Simulation summary

[HSE06 hybrid DFT] Be4Mn2B2O11 (Cc, #9): V/N = 8 Å^3/atom
[r2SCAN meta-GGA] BaHfAl (P4/nmm): V/N = 32 Å^3/atom
[r2SCAN meta-GGA] In3N (R3m, #160): V/N = 21 Å^3/atom
[r2SCAN+rVV10] Ge3SiTe5 (P-3, #147): V/N = 29 Å^3/atom
[r2SCAN+rVV10] Bi2CuInO6 (P1, #1): V/N = 13 Å^3/atom
[r2SCAN+U] LaMnRhO4 (P-1, #2): V/N = 12 Å^3/atom
[r2SCAN meta-GGA] ClF3 (Pnma, #62): V/N = 15 Å^3/atom [experiment: ClF3 (P21/c): volume 16.09 Å³/atom (diffraction)]
[r2SCAN meta-GGA] La3Au5Si2 (P-6m2, #187): V/N = 23 Å^3/atom
[r2SCAN meta-GGA] CmCo2 (I41/amd): V/N = 16 Å^3/atom
[r2SCAN+rVV10] AlZrMoS5 (C2/m, #12): V/N = 20 Å^3/atom
[r2SCAN meta-GGA] YNbO4 (P2/c, #13): V/N = 12 Å^3/atom [experiment: YNbO4 (C2/c): volume 12.22 Å³/atom (diffraction)]
[r2SCAN meta-GGA] CaY2ZrO6 (R3, #146): V/N = 14 Å^3/atom